First-principles data

| Formula | Symmetry | System | Functional | Remark | Result | measured |
|---|---|---|---|---|---|---|
| the gas-phase reaction InBr2 → InBr + Br | - | - | ωB97M-V//PBE0-D3(BJ) | not checked against measurements | bond dissociation enthalpy, ΔH_298 135.4 kJ/mol; ΔG (298 K, 1 bar) 105 kJ/mol; ΔG (500 K, 1 bar) 83 kJ/mol; ΔG (700 K, 1 bar) 62 kJ/mol | - |
| AlN | P63mc | gallium on the aluminum sublattice at a threading screw dislocation with b = [0001], b = [0001], u = [0001], lowest-energy core of those found, linear defect density 1/(10.0 Å) | r2SCAN | - | dNN(Ga), bulk, q = 0 1.94 Å; net charge on the gallium atom from Löwdin population analysis, for the bulk defect with total charge 0 0.85 e; relaxation volume Ω_rel in the bulk for charge state 0 1.9 Å3 | - |
| a-Si3N4 with 4.3 NH2/nm² and 4.3 NH/nm² | - | reaction NH2* + Hacac → acac* + NH3 (Hacac = acetylacetone (enol)), lateral cell area 1.16 nm², under 10 Pa of gas | transition-state theory on optB88-vdW//r²SCAN+rVV10 | r2SCAN+rVV10 missed its lab check on sticking probabilities; a higher saddle may lie on the way; an upper limit; its edge-sharing tetrahedra may be unusually reactive; one patch of a glass that a learned potential made; the slab has a lower form | log10 of net reaction events per site per second at 150 °C, disregarding competing reactions -2.7; log10 of net reaction events per site per second at 250 °C, disregarding competing reactions -2.5; log10 of net reaction events per site per second at 350 °C, disregarding competing reactions -2.4; log10 of net reaction events per site per second at 450 °C, disregarding competing reactions -2.2 | - |
| Mo | Im-3m | self-supporting film (orientation (110), thickness 1.12 nm), 5 atomic layers thick, [001] transport direction, T = 300 K | r2SCAN | not checked against measurements | Sharvin conductance per unit width 19.6 G₀/nm; Sharvin conductance per unit area 1.36 ×10¹⁵ S/m²; bulk-normalized ballistic conductance per area 1.10; σ/σ_bulk (same constant τ) 0.967 | - |
| LuRhIn | Pnma | axes b < a < c | r2SCAN | - | a 6.879 Å; cell parameter along the b axis 4.196 Å; cell parameter along the c axis 8.428 Å | a = 6.903, b = 4.131, c = 8.482 Å (X-ray diffraction, on the paper's own axes) |
| InF3(01-12) | - | reaction In(CH3)2* + F* + CH4(g) → In(CH3)3* + HF(g) at a top In atom (originally bonded to 6 F), periodic surface cell, 1.17 nm² in area | RPBE//r²SCAN+rVV10 | not checked against measurements; a state may be metastable | ΔE_uptake of the ligand 1.80 eV | - |
| freestanding (110)-oriented monoclinic Hf0.5Zr0.5O2 (P21/c) thin film with a thickness of 8 cation layers | - | alternating Hf/Zr layers, NH substituted for O at 1 site(s) per 38 Å² cell on each side | r²SCAN on r²SCAN+rVV10 geometries | not checked against measurements; sensitive to the arrangement of H | size of the vacuum-level shift from one face to the other 0.05 eV | - |
| an N vacancy near the interface of Si2N2O on Si(001) | - | 1.7 Å into the amorphous Si2N2O from interface 2, at a site bonded to 3 Si | HISS | one site in one model; the same calculation in HSE06 missed its lab check | energy of the 0/-1 charge transition level above the valence-band maximum of silicon 1.34 eV | - |